Calculated properties

DFT (PBEsol) predicts that rock-salt caesium chloride (Fm-3m) (remark: doubtful) has a hole effective mass mh* harmonically averaged over directions of 1.801 mₑ.

vdW-DF predicts that a 2D sheet of WSSe (remark: doubtful) has an electron affinity χ of 4.5 eV.

DFT (PBE) gives B3 aluminium arsenide an atomic volume of 24 Å^3/atom. In the lab, it shows a volume of 22.67 Å³/atom (diffraction).

DFT-LDA gives MoVTe2Se2 (P3m1) (remark: doubtful: it includes the strain energy of another functional's geometry) a heat of formation of -0.5 eV per atom.